crystal  space group  case  method  remark  result  lab value
NiZnO₂  R3̄m, #166  -  HSE06  -  HSE06 band gap reduction on ferromagnetic spin alignment 0.26 eV; Eg (HSE06, FM) 3.06 eV  -
cubic nickel oxide  -  -  PBEsol+DMFT at 600 K  -  smaller of the magnetic-ion shares of the valence and conduction band edge states in DMFT, taken as 0 when no gap exists or a wide band sets it 0.0 %  -
Rh₂Li₃Si₂  I4̄3m, #217  -  r2SCAN  -  magnetic moment per atom 0.00 μB per atom  -
BaCoO2  I-42d  -  r2SCAN  -  maximum local magnetic moment 2.33 Bohr magnetons; net magnetization 0.00 T; energy advantage of parallel spin alignment over the best alternative arrangement -29 meV per magnetic atom  -
Fe₃La₅O₁₂  P1, #1  -  PBE  -  theoretical density 6.21 g/cm³; formation energy with respect to competing phases 105 meV atom⁻¹; cohesive energy 6.23 eV/atom  -
AgErSe2  P212121  -  r2SCAN  -  theoretical density 7.39 g/cm³; formation energy with respect to competing phases 7 meV atom⁻¹  density 7.32 g/cm³ (orthorhombic, AgErSe2 type, X-ray density)
PdCoLiF₆  P4₂nm, #102  -  a study of an altermagnet's splitting in HSE06 (with r²SCAN's k-mesh correction)  from a coarse k-mesh  HSE06 mean altermagnetic band splitting 0.045 eV  -
Co₂NaO₄  P2₁/m, #11  -  r²SCAN+U  -  magnetic moment per atom 0.00 μB per atom  -
TaCsSe₃  P6₃/mmc, #194  -  HSEsol  -  formation enthalpy -1.10 eV/atom  -
Al₃Gd₂Ge₄  Cmce, #64  -  r2SCAN  -  theoretical density 6.52 g/cm³; formation energy with respect to competing phases 45 meV atom⁻¹; cohesive energy 4.28 eV/atom; density of states at the Fermi level 0.26 per eV per atom  -
AlGaNi₂  Fm3̄m, #225  compare: mixture  RPBE against the same mixture  -  RPBE energy relative to the mixture of competing phases 27 meV atom⁻¹  -
nitrosyl bromide  Pnma, #62  -  HSE06  -  calculated smallest valence-to-conduction band separation at the same k-point 2.70 eV  -
Hg₃Fe₂Se₂  I4/mmm, #139  -  r2SCAN  -  theoretical density 7.94 g/cm³; formation energy with respect to competing phases 30 meV atom⁻¹; cohesive energy 2.46 eV/atom  -
Zr5Sn3N  P63/mcm  -  PBE  -  average volume per atom 20.0 A^3/atom  -
D03 Mg₃La  -  -  r2SCAN  -  bulk modulus B 39 GPa  -
Al₃Fe₂Mn₄Li₃  P3̄m1, #164  -  r2SCAN  -  average volume per atom 13.8 A^3/atom  -
Bi₂AuRb₅  P6₃/mmc, #194  -  r²SCAN+rVV10  -  average volume per atom 44.9 A^3/atom  -
LiMnO2  Pmmn  -  r2SCAN  -  maximum local magnetic moment 3.16 Bohr magnetons; net magnetization 0.00 T; energy advantage of parallel spin alignment over the best alternative arrangement -133 meV per magnetic atom  ordered moment 3.69 μB (for Mn, at 11 K, by neutron diffraction, on a powder)
VCl2  Pmma  -  HSE06  -  formation enthalpy -1.74 eV/atom  VCl2 (P-3m1): formation enthalpy -452 kJ/mol (298 K)
MnGd₂Te₄  Fd3̄m, #227  -  r2SCAN  -  theoretical density 5.94 g/cm³; formation energy with respect to competing phases 22 meV atom⁻¹; cohesive energy 4.24 eV/atom  -
BaPtC₄N₄  C2/m, #12  -  HSE06  -  calculated smallest valence-to-conduction band separation at the same k-point 5.06 eV  -
InZnLi₃Si₂  Pmm2, #25  -  HSE06  -  calculated E_gap 0.20 eV  -
MgDy₂Si₂  P4/mbm, #127  -  PBE  -  average volume per atom 21.6 A^3/atom  volume 21.36 Å³/atom (diffraction)
AuRbO  I4/mmm, #139  -  r²SCAN+rVV10  -  modulus of rigidity (G) 14 GPa; Young's modulus of elasticity 37 GPa  -
Y₂CaO₄  Cmc2₁, #36  -  r2SCAN  -  magnetic moment per atom 0.00 μB per atom  -
SiBPO6  P212121  -  r2SCAN  -  formation enthalpy -2.63 eV/atom  -
Be₂BPO₆  P2₁, #4  -  r2SCAN  -  theoretical density 3.09 g/cm³; formation energy with respect to competing phases 121 meV atom⁻¹; cohesive energy 6.00 eV/atom  -
FeVF8  P21  -  r²SCAN+rVV10  -  maximum local magnetic moment 3.98 Bohr magnetons; net magnetization 0.00 T; energy advantage of parallel spin alignment over the best alternative arrangement -123 meV per magnetic atom  -
Si₂H₄Cl₃  P1, #1  -  r²SCAN+D4  -  theoretical density 1.49 g/cm³; formation energy with respect to competing phases 96 meV atom⁻¹  -
RhCuRb₂Cl₆  Fm3̄m, #225  -  r²SCAN+rVV10  -  formation enthalpy -1.46 eV/atom  -
yttrium orthoaluminate  I4/mcm, #140  -  HSE06  -  calculated smallest valence-to-conduction band separation at the same k-point 5.31 eV  -
VYNaO₄  P4̄2₁m, #113  -  HSE06  -  average volume per atom 12.0 A^3/atom  -